crystal  symmetry  measured  theory  remark  result
Ti-Co-Zn compound Ti4CoZn3  P4/mmm  -  r2SCAN meta-GGA  -  E_f -0.27 eV atom⁻¹
lithium barium gallium sulfide (LiBa2GaS4)  P21/m  -  r2SCAN+rVV10  -  mean Li Bader volume 3.6 Å³; mean Ba Bader volume 26.4 Å³; mean Ga Bader volume 12.1 Å³; mean S Bader volume 32.3 Å³
chromium titanium nitride (CrTi5N6)  C2/m  -  r2SCAN meta-GGA  metallic, and in good metals electrons carry most of the heat  K/G 1.46; longitudinal elastic wave velocity (vl) 10.0 km/s; S-wave velocity VS 5.98 km/s; Debye velocity 6.62 km/s; Debye temperature 935 K; κL,min 2.7 W/mK
americium tantalum oxide (Am5Ta2O12)  C2/m  -  HSE06 hybrid DFT  -  calculated bandgap Eg for a single spin orientation 4.65 eV
Bi4S5Te  C2/m  -  r2SCAN+rVV10  -  Bi 6s orbital occupancy per atom 1.9; occupied Bi 6s band center relative to the valence band maximum -10.15 eV; Bi 6p orbital occupancy per atom 2.2; Te 5s orbital occupancy per atom 1.8; occupied Te 5s band center relative to the valence band maximum -10.82 eV; Te 5p orbital occupancy per atom 4.4
Cs3HO8Se2  C2/c  -  r2SCAN meta-GGA  -  band-gap shift per unit pressure 90.0 meV/GPa; calculated slope of Eg versus the natural logarithm of volume -1.85 eV; calculated volume deformation potential of the minimum direct band gap -1.85 eV; inverse volume compressibility 20.6 GPa
lithium neptunium oxide (Li3NpO4)  I4/mmm  -  HSE06 hybrid DFT  -  calculated smallest direct gap 3.38 eV
C10H12N4O5S  P1  volume = 9.57 Å³/atom (293 K, diffraction)  r2SCAN+rVV10  -  average volume per atom 9.1 A^3/atom